Crystal & Space group & System & Theory & Average volume per atom [Å³ per atom] & expt. \\
\hline
Al2HgSe4 & P-42m, tetragonal & - & PBEsol & 25 & Al2HgSe4 (I-4): volume 24.99 Å³/atom (diffraction) \\
Ge2Si & I-4m2, tetragonal & - & r2SCAN & 22 & - \\
Sn2Zn3SiP6 & C2, monoclinic & - & PBEsol & 21 & - \\
strontium titanate & P2_1/m, monoclinic & - & PBEsol & 16 & SrTiO3 (Pm-3m): volume 11.85 Å³/atom (diffraction) \\
Sn2In7 & P-31m, trigonal & - & r2SCAN & 27 & - \\
Cs2Al2Se3S & Pm & - & r2SCAN & 38 & - \\
InAgZr6 & Pm-3, cubic & - & LDA & 20 & - \\
In3SeS & P2/m, monoclinic & - & PBEsol & 25 & - \\
InNaRb2Br4 & P2/m, monoclinic & - & PBEsol & 35 & - \\
GaBiO3 & Cm, monoclinic & (001)-plane biaxial strain: +2% & PBEsol & 13 & - \\
ordered Cd0.2Hg0.4Zn0.4Te & R3m, rhombohedral & - & PBEsol & 32 & - \\
V5Ag & Cmmm & - & PBEsol & 14 & - \\
moissanite-6H (silicon carbide) & - & (10-10)-plane biaxial strain: -1% & r2SCAN & 10 & unstrained SiC (6-layer polytype, P63mc): volume 10.36 Å³/atom (diffraction) \\
ordered Zn0.25Cd0.75O & Pmmm, orthorhombic & - & PBEsol & 12 & - \\
In3MgBa & I-4m2, tetragonal & (001)-plane biaxial strain: +0.5% & r2SCAN-L & 30 & - \\
SnAu2Cu3 & C2/m, monoclinic & - & r2SCAN+SOC & 15 & - \\
ordered ScZr0.25Ti0.75In & C2/m, monoclinic & - & r2SCAN & 21 & - \\
Ta2WV2 & R-3m, rhombohedral & - & PBEsol & 15 & - \\
Co2CaSiP & Fmm2, orthorhombic & - & PBEsol & 14 & - \\
LaMgNO & Pmc2_1, orthorhombic & - & vdW-DF3-opt2 & 16 & - \\
ZrGe2O6 & P-31m, trigonal & - & PBEsol & 10 & - \\
germanium arsenide & I4mm, tetragonal & - & SevenNet-0 (machine-learned potential) & 22 & - \\
Ti2ScN2 & Immm, orthorhombic & - & PBEsol & 12 & - \\
CuAg2SiSSe3 & Cm, monoclinic & - & PET-OMat-S (machine-learned potential) & 23 & - \\
AgNaBr2 & R-3m, rhombohedral & - & PBEsol+D3(BJ) & 23 & - \\
Au2RuTi & P4/mmm, tetragonal & - & OFR2 & 15 & - \\
Ga4As3Bi & P-43m & - & GFN1-xTB (tight binding) & 27 & - \\
RhTa & P2_1/m, monoclinic & - & r2SCAN & 16 & - \\
CdAuNiSr & R3m, rhombohedral & - & OFR2 & 23 & - \\
TaAlPb2O6 & Pmm2, orthorhombic & - & MACE-MPA-0 (machine-learned potential) & 13 & - \\
stannite CdCu2SiTe4 & I-42m, tetragonal & - & PBEsol & 27 & - \\
AgTl4Br3I2 & C2/m, monoclinic & - & rev-vdW-DF2 & 37 & - \\